DFT results

When Ba3SrZr2Nb2O12 [I4mm] is calculated with r2SCAN, the DOS within ~0.4 eV of EF is 0.200 states/eV per atom. When PbSiC₂ [Pmm2] is calculated with rev-vdW-DF2, the computed bandgap energy is 0.00 eV. We ran PBE+U on KScHf₂O₆ [Pmm2] (remark: doubtful) and found that its directional harmonic mean hole mass ⟨1/mh*⟩⁻¹ is 2.078 mₑ. When Co3PtNi4Si4 [Pm] (+2.4% shear strain between [010] and [100]) is calculated with vdW-DF, the DOS within ~0.4 eV of EF is 0.621 states/eV per atom. When NdZnSbO [P4/nmm] ((001) biaxial strain, ε = +0.75%) is calculated with LDA, the a-axis lattice constant is 4.082 Å, the lattice parameter c is 9.247 Å, the density is 7.488 g cm⁻³, the nearest-neighbor distance averaged over all atoms is 2.490 Å, the shortest center-to-vertex distance in the O coordination polyhedron is 2.303 Å and the maximum distance from O to its first-shell neighbors is 2.303 Å. Experiment gives unstrained NdZnSbO (ZrCuSiAs type, tetragonal, P4/nmm) a = 4.159, c = 9.454 Å (300 K, X-ray diffraction). When hexagonal cadmium telluride [P6₃mc] is calculated with HSE06@PBE, the computed bandgap energy is 1.52 eV. When CdTe (P63mc) is measured, the band gap is 1.47 eV (film, UV-Vis absorption). We ran GFN1-xTB (tight binding) on Mo2S3 [P21/m] (-2.4% biaxial strain in the (100) plane) (remark: doubtful: it relaxed to a cell whose proportions differ from the given one's by over 8%) and found that its DOS within ~0.2 eV of EF is 0.319 states/eV per atom, its E_strained − E_unstrained is 8.688 meV per atom and its direction-averaged in-plane stress σip (positive for tension) is -3.003 GPa. We ran PBEsol on wurtzite BP [P63mc] and found that its density is 3.004 g cm⁻³, its nearest-neighbor distance averaged over all atoms is 1.952 Å, its a-axis lattice constant is 3.180 Å, its lattice parameter c is 5.275 Å and its P-site bond length averaged over the 4 nearest neighbours is 1.958 Å. In experiments on BP (cubic, F-43m), the density is 2.9 g/cm³ (298 K). When MgHg₂SeTe₂ [P3m1] (+2.25% shear, axes [0001] and [11-20]) is calculated with r2SCAN, the nearest-neighbor distance averaged over all atoms is 2.715 Å, the shortest center-to-vertex distance in the Te coordination polyhedron is 2.778 Å and the maximum distance from Te to its first-shell neighbors is 2.838 Å. We ran PBE on Sn₂CGe [P3m1] (uniaxially strained by +1% along [0001]) and found that its a-axis lattice constant is 3.944 Å, its lattice parameter c is 6.780 Å, its density is 5.854 g cm⁻³, its nearest-neighbor distance averaged over all atoms is 2.355 Å, its shortest center-to-vertex distance in the Ge coordination polyhedron is 2.577 Å and its maximum distance from Ge to its first-shell neighbors is 2.709 Å. When rutile VO2 [P42/mnm] (spins alternating (001) planes) is calculated with LDA+U, the magnetic moment is 0.00 μ_B/atom. When ordered In₀.₅Ga₀.₅P [R3m] (at the lattice parameters of InGaAs₂) is calculated with PBEsol (remark: without LO-TO splitting), the top zone-centre optical mode is 299 cm-1. Experiment gives unstrained In0.5Ga0.5P (alloy, F-43m) a highest zone-centre phonon of 372 cm⁻¹ (infrared transmission).